Simulation summary

Calculations on lithium oxide in P4<sub>2</sub>/mnm with DFT (PBEsol) yield a theoretical smallest direct gap of 3.481 eV.

Calculations on Y<sub>3</sub>NiZn<sub>2</sub>Al<sub>3</sub> in P-62m (under uniaxial strain of +2% in the [0001] direction, other dimensions fixed) with LAK yield a density of states within about 0.2 eV of the Fermi level of 0.594 states/eV per atom.

With rev-vdW-DF2, we obtain for FeTaTe<sub>3</sub> in P2<sub>1</sub>/m (ferromagnetic) a formation energy of -0.23 eV per atom.

With rSCAN, we obtain for Ti<sub>3</sub>Mo<sub>2</sub>Al in P4/mmm a theoretical band gap of 0.00 eV.

With r2SCAN meta-GGA, we obtain for In8AlGaAs10 in Cm (+1% uniaxial strain along [010]) a longest distance from As to its first shell of neighbours of 2.657 Å and a mean transverse strain of -0.270 %.

Calculations on Zn<sub>2</sub>InSb<sub>2</sub> in I4/mmm (-1.2% biaxial strain parallel to (110)) with PET-MAD-S 1.6 (machine-learned potential) yield a volume of 24.9 Å³ per atom.

Calculations on Ba<sub>3</sub>Sr<sub>3</sub>Zn<sub>2</sub>CdGe<sub>3</sub> in Imm2 with HSE06 hybrid DFT yield a volume of 31.8 Å³ per atom.

With r²SCAN+D4, we obtain for carbon dioxide-III in Cmce (at 2 gigapascals) a volume of 12.1 Å³ per atom. When CO2 (Pa-3) at ambient pressure is measured, the volume is 14.82 Å³/atom (150 K, diffraction).